Calculated properties

Q: What does hybrid DFT (HSE06) give for Al4PAs2Sb [Pm]?
A: The calculated band-gap energy is 1.41 eV.

Measurements on Lu2O2S (P-3m1) find a band gap of 4.48 eV (powder, diffuse reflectance).
Task: estimate the DFT (PBE) result for Lu2O2S [P-3m1].
Answer: calculated band-gap energy 3.08 eV

In experiments on unstrained AgCl (rock-salt, Fm-3m), the band gap is 3.2 eV (300 K, indirect).
Q: What does GLLB-SC give for rock-salt AgCl [Fm-3m] (-1.6% uniaxial strain along [001])?
A: The calculated band-gap energy is 2.31 eV.

Q: What does DFT (PBE) give for minrecordite (CaZnC2O6)?
A: The calculated band-gap energy is 4.10 eV.

Q: What does PBE0 give for CrCl2 [Pnn2]?
A: The calculated band-gap energy is 3.43 eV.

Task: estimate the DFT (PBEsol) result for IrPtO4 [P-3m1] (+1.6% (0001) biaxial strain).
Answer: calculated band-gap energy 0.00 eV

In experiments on Ga0.75Al0.25N (alloy, amorphous), the optical gap is 4.1 eV (film, from transmission cutoff near 300 nm, UV-visible transmission).
Q: What does GW (G0W0 from PBE) give for ordered Ga0.75Al0.25N [P3m1]?
A: The calculated band-gap energy is 3.63 eV.

Task: estimate the DFT (PBEsol) result for ScAlN2 [R-3m] (+2% biaxial strain in the (0001) plane).
Answer: calculated band-gap energy 0.40 eV